Q: What does r2SCAN+D3(BJ) give for C14H14N4O6 [P-1] (at 3 GPa)?
A: The cell length a is 3.390 Å, the length of lattice vector b is 7.252 Å, the unit cell dimension c is 12.18 Å, the ρ_calc is 1.882 g/cm³, the nearest-neighbor distance averaged over all atoms is 1.131 Å and the minimum first-shell coordination distance d_min of H is 1.017 Å.
In the lab, C14H14N4O6 (P-1) shows a = 3.671, b = 7.603, c = 12.478 Å (single crystal, 100 K, single-crystal X-ray diffraction, on the paper's own axes).

Task: estimate the DFT (r2SCAN) result for ZrTi2PdNi3P4 [Pm] (+3% biaxial strain in the (001) plane).
Answer: cell length a 6.368 Å, length of lattice vector b 3.750 Å, unit cell dimension c 6.781 Å, ρ_calc 6.088 g/cm³, nearest-neighbor distance averaged over all atoms 2.349 Å and minimum first-shell coordination distance d_min of Zr 2.631 Å

Q: What does DFT (r2SCAN) give for Mg₂Ni₃Si Laves phase?
A: The cell length a is 4.946 Å, the unit cell dimension c is 10.96 Å, the ρ_calc is 5.422 g/cm³, the nearest-neighbor distance averaged over all atoms is 2.442 Å, the minimum first-shell coordination distance d_min of Ni is 2.319 Å and the maximum distance from Ni to its first-shell neighbors is 2.830 Å.
As measured, it has a = 5.004, c = 11.089 Å.

Q: What does r2SCAN+D3(BJ) give for ordered WS₀.₅Se₁.₅ [P3m1]?
A: The cell length a is 3.265 Å, the unit cell dimension c is 12.90 Å, the ρ_calc is 8.874 g/cm³ and the nearest-neighbor distance averaged over all atoms is 2.490 Å.

Task: estimate the DFT (r2SCAN) result for Ta₈Co [I4/mmm].
Answer: cell length a 9.632 Å, unit cell dimension c 3.319 Å, ρ_calc 16.25 g/cm³, nearest-neighbor distance averaged over all atoms 2.775 Å, minimum first-shell coordination distance d_min of Co 2.756 Å and maximum distance from Co to its first-shell neighbors 2.756 Å

Task: estimate the r2SCAN+rVV10 result for Sn₃HfS₃Se₅ [P3m1] (+2% (0001) biaxial strain).
Answer: cell length a 3.827 Å, unit cell dimension c 24.12 Å, ρ_calc 5.567 g/cm³, nearest-neighbor distance averaged over all atoms 2.658 Å, minimum first-shell coordination distance d_min of S 2.571 Å and maximum distance from S to its first-shell neighbors 2.624 Å

Task: estimate the DFT (r2SCAN) result for Ca2CoPtN [P4/mmm].
Answer: cell length a 4.987 Å, unit cell dimension c 3.456 Å, ρ_calc 6.729 g/cm³ and nearest-neighbor distance averaged over all atoms 2.295 Å

Task: estimate the DFT (PBEsol) result for Li₂MoO₄ [Fd-3m].
Answer: cell length a 8.390 Å, ρ_calc 3.910 g/cm³ and nearest-neighbor distance averaged over all atoms 1.874 Å
Experiment gives Li2MoO4 (Fd-3m) a = 8.45 Å (powder XRD). Experiment gives Li2MoO4 (R-3) a density of 3.03 g/cm³ (single crystal).

Q: What does DFT (r2SCAN) give for CdMnTe2 [Cm] (-2% biaxial strain in the (001) plane)?
A: The cell length a is 7.705 Å, the length of lattice vector b is 4.484 Å, the unit cell dimension c is 7.988 Å, the ρ_calc is 5.368 g/cm³, the nearest-neighbor distance averaged over all atoms is 2.744 Å and the minimum first-shell coordination distance d_min of Te is 2.723 Å.

Q: What does DFT (r2SCAN) give for Na₅CuN₂ [I4/mmm]?
A: The cell length a is 6.710 Å, the unit cell dimension c is 8.165 Å, the ρ_calc is 1.865 g/cm³, the nearest-neighbor distance averaged over all atoms is 2.162 Å, the minimum first-shell coordination distance d_min of Na is 2.238 Å and the maximum distance from Na to its first-shell neighbors is 2.381 Å.

Q: What does hybrid DFT (HSE06) give for Ag₂GeSSe₂ [Cmc2₁] (+2.4% (001) biaxial strain)?
A: The cell length a is 12.75 Å, the length of lattice vector b is 7.419 Å, the unit cell dimension c is 6.435 Å, the ρ_calc is 5.219 g/cm³, the nearest-neighbor distance averaged over all atoms is 2.425 Å and the minimum first-shell coordination distance d_min of Ag is 2.651 Å.

Task: estimate the DFT (PBEsol) result for RuCo₃GeSi₃ [R3] (-3% (0001) biaxial strain).
Answer: cell length a 6.162 Å, unit cell dimension c 8.140 Å, ρ_calc 8.092 g/cm³, nearest-neighbor distance averaged over all atoms 2.301 Å, minimum first-shell coordination distance d_min of Co 2.286 Å and maximum distance from Co to its first-shell neighbors 2.896 Å

Task: estimate the DFT (r2SCAN) result for PdAl2 [Fm-3m].
Answer: cell length a 5.902 Å, ρ_calc 5.181 g/cm³, nearest-neighbor distance averaged over all atoms 2.556 Å, minimum first-shell coordination distance d_min of Pd 2.556 Å and maximum distance from Pd to its first-shell neighbors 2.556 Å

Task: estimate the DFT (r2SCAN) result for ordered Hf₁.₅Ti₀.₅N [Amm2] (+1% (001) biaxial strain).
Answer: cell length a 3.225 Å, length of lattice vector b 7.589 Å, unit cell dimension c 7.230 Å, ρ_calc 11.47 g/cm³, nearest-neighbor distance averaged over all atoms 2.167 Å and minimum first-shell coordination distance d_min of Ti 2.110 Å

Q: What does hybrid DFT (HSE06) give for NaLiBeGeSe₄ [I-4] (-0.5% [001] uniaxial strain)?
A: The cell length a is 6.224 Å, the unit cell dimension c is 9.529 Å, the ρ_calc is 3.846 g/cm³, the nearest-neighbor distance averaged over all atoms is 2.385 Å, the minimum first-shell coordination distance d_min of Se is 2.248 Å and the maximum distance from Se to its first-shell neighbors is 2.831 Å.

Task: estimate the DFT (r2SCAN) result for Cu₅Zn₂Ga [I4/mmm] (+1.2% [110] uniaxial strain).
Answer: cell length a 3.822 Å, unit cell dimension c 13.51 Å, ρ_calc 8.722 g/cm³, nearest-neighbor distance averaged over all atoms 2.538 Å, minimum first-shell coordination distance d_min of Zn 2.538 Å and maximum distance from Zn to its first-shell neighbors 2.709 Å

Q: What does DFT (r2SCAN) give for Y₂Ga₂Se [R-3m] (-1.5% (0001) biaxial strain)?
A: The cell length a is 4.048 Å, the unit cell dimension c is 23.13 Å, the ρ_calc is 6.013 g/cm³, the nearest-neighbor distance averaged over all atoms is 2.727 Å, the minimum first-shell coordination distance d_min of Ga is 2.417 Å and the maximum distance from Ga to its first-shell neighbors is 2.417 Å.

Task: estimate the hybrid DFT (HSE06) result for MgIn₂Se₂Te₂ [C2] (-2.4% (001) biaxial strain).
Answer: cell length a 8.369 Å, length of lattice vector b 11.73 Å, unit cell dimension c 6.119 Å, ρ_calc 4.998 g/cm³, nearest-neighbor distance averaged over all atoms 2.638 Å and minimum first-shell coordination distance d_min of Se 2.575 Å

Task: estimate the DFT (PBEsol) result for Pd₉Ni₂Au [P4/mmm].
Answer: cell length a 3.844 Å, unit cell dimension c 11.47 Å, ρ_calc 12.46 g/cm³ and nearest-neighbor distance averaged over all atoms 2.678 Å

Q: What does DFT (r2SCAN) give for Y₄Al₅Zn [Amm2] (+0.5% [100] uniaxial strain)?
A: The cell length a is 4.496 Å, the length of lattice vector b is 3.661 Å, the unit cell dimension c is 27.16 Å, the ρ_calc is 4.130 g/cm³, the nearest-neighbor distance averaged over all atoms is 2.804 Å and the minimum first-shell coordination distance d_min of Al is 2.537 Å.

Task: estimate the r2SCAN+D3(BJ) result for C₆Cl₂N₂S₄ [P2₁/c] (at a pressure of 6 GPa).
Answer: cell length a 3.431 Å, length of lattice vector b 7.417 Å, unit cell dimension c 15.11 Å, ρ_calc 2.619 g/cm³, nearest-neighbor distance averaged over all atoms 1.484 Å and minimum first-shell coordination distance d_min of S 1.625 Å
Experiment gives C6Cl2N2S4 (P21/c) a = 3.85, b = 7.958, c = 15.528 Å (293 K, X-ray diffraction, on the paper's own axes).

Q: What does HSE06+D3 give for dry ice (CO₂) (at a pressure of 6 GPa)?
A: The cell length a is 5.130 Å, the ρ_calc is 2.166 g/cm³, the nearest-neighbor distance averaged over all atoms is 1.158 Å, the minimum first-shell coordination distance d_min of C is 1.158 Å, the maximum distance from C to its first-shell neighbors is 1.158 Å and the volume change is -26.24 %.
In experiments on CO2 (cubic, Pa-3) at ambient pressure, a = 5.641 Å and the density is 1.56 g/cm³ (194 K).

Q: What does DFT (r2SCAN) give for Pt₅Au₃ [R-3m]?
A: The cell length a is 5.648 Å, the unit cell dimension c is 13.95 Å, the ρ_calc is 20.24 g/cm³ and the nearest-neighbor distance averaged over all atoms is 2.824 Å.

Task: estimate the r2SCAN+D3(BJ) result for orthorhombic SiSe₂ [Ibam] (+3% (001) biaxial strain).
Answer: cell length a 6.122 Å, length of lattice vector b 9.958 Å, unit cell dimension c 5.834 Å, ρ_calc 3.474 g/cm³, nearest-neighbor distance averaged over all atoms 2.282 Å and minimum first-shell coordination distance d_min of Si 2.282 Å
When SiSe2 (Ibam) is measured, a = 5.76, b = 6.03, c = 9.76 Å (diffraction, on the paper's own axes). When unstrained SiSe2 (Ibam) is measured, the density is 3.65 g/cm³.